Calculated properties

Within PBEsol, rock-salt LiCl (Fm-3m) (remark: without LO-TO splitting) is found to have a top zone-centre optical mode of 207 1/cm. Experimentally, LiCl (Fm-3m) has a highest zone-centre phonon of 201 cm⁻¹ (film, far-infrared transmission).